First-principles data

Compound, Symmetry, Case, Method, Remark, Volume [Å³/atom], observed
hexagonal GeSb4Te7, P-3m1, -1% biaxial strain in the (0001) plane, rVV10, -, 32.8, -
ordered Cd0.2Hg0.8S, Imm2, -, r²SCAN, -, 26.0, -
CoAuPb4, I422, -, PBE, -, 24.6, -
CePtSi2, Cmcm, -1% biaxial strain in the (100) plane, CHGNet 0.3.0 (machine-learned potential), -, 18.7, unstrained CePtSi2 (Cmcm): volume = 18.99 Å³/atom (diffraction)
cubic perovskite BaRuO3, -, -, r2SCAN+rVV10, -, 13.0, BaRuO3 (R-3m): volume = 13.78 Å³/atom (diffraction)
LiHg3, P63/mmc, +2.4% biaxial strain in the (0001) plane, PET-OMat-S (machine-learned potential), -, 23.1, -
cubic perovskite PbTiO3, -, -, MACE-MPA-0 (machine-learned potential), -, 12.6, "PbTiO3 (P4mm): volume = 12.67 Å³/atom (158 K, diffraction)"
SeTiO4, Cmmm, -, PET-MAD-S 1.6 (machine-learned potential), -, 10.9, -
β-pyrochlore RbOs2O6, -, +2% biaxial strain in the (001) plane, PET-OMat-S (machine-learned potential), -, 15.3, "unstrained RbOs2O6 (Fd-3m): volume = 14.37 Å³/atom (300 K, diffraction)"
Pb2AlBiO6, Fm-3m, at 6 GPa, PET-MAD-S 1.6 (machine-learned potential), -, 12.3, -
SnGeO4, R-3m, -, PBEsol, -, 24.6, -
Pt3Cd3SnSb, Pm, -1% biaxial strain in the (100) plane, PBE, -, 21.2, -
MnCd3, P4/mmm, -, PET-OMat-S (machine-learned potential), doubtful: it relaxed to a cell whose proportions differ from the given one's by over 8%, 18.2, -
Pt7NiGeSi7, Pm, +2.4% uniaxial strain along [010], r2SCAN+rVV10, -, 14.9, -
Cr3AlB4, Pmmm, -, LDA, -, 8.3, volume = 8.83 Å³/atom (diffraction)
Mo6PtAl, Pm-3, -, PBEsol, -, 15.1, -